DFT results

## hexagonal Hf4C2SbTe (P-6m2)
DFT-r2SCAN results
remark: doubtful: the average over energy may be far from the value at the Fermi level itself, and can even change the other way
electronic density of states near the Fermi level (within about 0.2 eV): 0.300 states/eV per atom

## RbK3Na2As2 (P3m1)
r2SCAN+SOC results
cell volume per atom: 33.2 Å³/atom

## rhombohedral Pt3Se4S4 (R3)
DFT-HSE06 results
electronic density of states near the Fermi level (within about 0.4 eV): 0.363 states/eV per atom

## monoclinic W2Mo2Te5Se3 (Pm)
rVV10 results
cell volume per atom: 24.7 Å³/atom

## rhombohedral SrCdSn2O6 (R3)
DFT-PBEsol results
remark: doubtful
harmonic average of the effective mass of holes over crystal directions: 2.167 mₑ

## tetragonal BaAl2S4 (I422)
SG4 results
remark: doubtful
harmonic average of the effective mass of holes over crystal directions: 1.146 mₑ

## tetragonal Hf2Ni (I4/mcm)
WC results
electronic density of states near the Fermi level (within about 0.2 eV): 1.038 states/eV per atom

## In3PAs2 (Imm2)
DFT-r2SCAN results
cell volume per atom: 27.5 Å³/atom

## stibnite (Sb2S3)
TM results
calculated band gap E_g: 1.33 eV
lab value: band gap 1.7 eV (antimonite)

## monoclinic Ba4SbICl4 (Cm), under uniaxial strain of +1% in the [010] direction
rev-vdW-DF2 results
calculated band gap E_g: 1.58 eV

## tetragonal AgHg2BSe4 (I-4)
DFT-r2SCAN results
cell volume per atom: 24.1 Å³/atom

## rhombohedral K2LiSb (R3m)
DFT-PBEsol results
frequency of the lowest Γ-point optical mode (negative values denote imaginary frequencies): 87.43 cm-1

## tetragonal ordered Cd0.4Zn0.6Te (I-4m2)
SOGGA results
remark: doubtful
static relative permittivity: 11.9

## Ba2In2O5 (P21/c)
DFT-HSE06 results
In-site bond length averaged over the 4 nearest neighbours: 2.043 Å

## cubic PtPd6Ag (Fm-3m)
SevenNet-l3i5 (machine-learned potential) results
B_0: 166 GPa

## trigonal Ba2ZnH6 (P-3m1)
DFT-PBEsol results
remark: without LO-TO splitting
highest Γ-point phonon frequency: 1200 cm-1

## monoclinic HfPd (P21/m)
DFT-HSE06 results
calculated band gap E_g: 0.00 eV

## monoclinic Cu3Au2Sn (C2/m), -2% biaxial strain parallel to (010)
DFT-PBEsol results
frequency of the lowest Γ-point optical mode (negative values denote imaginary frequencies): 70.87 cm-1

## orthorhombic ZnGaAsO (Pca21)
DFT-PBEsol results
B_0: 89 GPa

## rhombohedral InGaZnO4 (R3m), +2% biaxial strain parallel to (0001)
PET-OMat-S (machine-learned potential) results
cell volume per atom: 12.4 Å³/atom

## monoclinic PtTeF2 (P21/m)
DFT-HSE06 results
calculated E_g^dir: 2.241 eV

## wurtz-stannite Ag2CdSiS4
DFT-HSE06 results
remark: without LO-TO splitting
highest Γ-point phonon frequency: 528 cm-1

## Tl2Se (P-3m1)
optB86b-vdW results
electronic density of states near the Fermi level (within about 0.2 eV): 0.061 states/eV per atom

## monoclinic HfSe3 (P21/m), under uniaxial strain of -0.75% in the [010] direction
HISS results
calculated band gap E_g: 1.22 eV
lab value: unstrained HfSe3 (P21/m): band gap 1.02 eV

## rhombohedral AuRhS2 (R-3m)
DFT-r2SCAN results
cell volume per atom: 19.0 Å³/atom

## Rb2TiCl6 (P-3m1)
DFT-PBEsol results
static relative permittivity: 9.7

## 2H-SnS2, -1.6% biaxial strain parallel to (10-10)
r2SCANh results
calculated E_g^dir: 2.850 eV
lab value: unstrained SnS2 (CdI2 type (C6), P-3m1): smallest direct gap 2.88 eV (direct transition, optical absorption)

## monoclinic Rb2ThAu2Te4 (C2/m), lattice parameters set to K2ThAu2Te4 values
r2SCAN50 results
calculated band gap E_g: 3.21 eV

## tetragonal ZrNbRu (I4mm), lattice parameters set to TaNbRu values
PET-MAD-S 1.6 (machine-learned potential) results
remark: without LO-TO splitting
highest Γ-point phonon frequency: 287 cm-1

## tetragonal TiCoSi (P4/nmm), pressure: 10 GPa
DFT-PBEsol results
frequency of the lowest Γ-point optical mode (negative values denote imaginary frequencies): 178.8 cm-1

## monoclinic KNa2PO3S (Cm)
DFT-r2SCAN results
calculated E_g^dir: 4.958 eV

## Sc2SnGeO7 (Cm)
HSE06+BSE results
refractive index n at 589 nm with electron-hole interaction: 2.041